DFT results

[PBE] Ga7Te10 (R32), +2% biaxial strain in the (0001) plane, other dimensions held: theoretical energy band gap = 0.86 eV
[LDA] tetragonal ordered PbZr0.5Ti0.5O3 (I4/m): theoretical energy band gap = 1.89 eV
[PBE] tetragonal lanthanum scandium oxide (LaScO3) (I4/mcm): theoretical energy band gap = 3.32 eV [expt.: LaScO3 (Pnma): band gap 6.0 eV (onset of optical conductivity)]
[LDA] Li3SbO4 (I4/mmm), +1.6% biaxial strain in the (001) plane: theoretical energy band gap = 1.76 eV
[PBEsol] Au3CuSn4 (C2/m), -2% biaxial strain in the (001) plane: theoretical energy band gap = 0.00 eV
[HSE06@PBE] HfSi2N4 (Cc), at 6 GPa: theoretical energy band gap = 3.25 eV
[r²SCAN] cubic tripotassium antimonide (K3Sb) (Fm-3m), at 2 GPa: theoretical energy band gap = 1.80 eV [expt.: K3Sb (α, P63/mmc) at ambient pressure: band gap 1.1 eV]
[LDA] orthorhombic Ti2CN (Pmm2), +2.4% biaxial strain in the (100) plane, other dimensions held: theoretical energy band gap = 0.00 eV
[HSE06@PBE] hexagonal HfSiC2 (P63mc), -3% uniaxial strain along [11-20]: theoretical energy band gap = 1.53 eV
[HSE06@PBE] tetragonal dimagnesium silicate (Mg2SiO4) (I4/mmm), at 10 GPa: theoretical energy band gap = 5.68 eV [expt.: Mg2SiO4 (forsterite, Pnma) at ambient pressure: band gap 8.8 eV (298 K, approximate value)]
[GW (G0W0 from PBE)] HfZrO4 (P-4m2), at 9 GPa: theoretical energy band gap = 5.89 eV
[LDA] monoclinic magnesium metagermanate (MgGeO3) (Cm), +3% shear strain between [010] and [100]: theoretical energy band gap = 0.00 eV [expt.: unstrained MgGeO3 (Pbca): optical gap 5.68 eV (polycrystal, 295 K, diffuse reflectance)]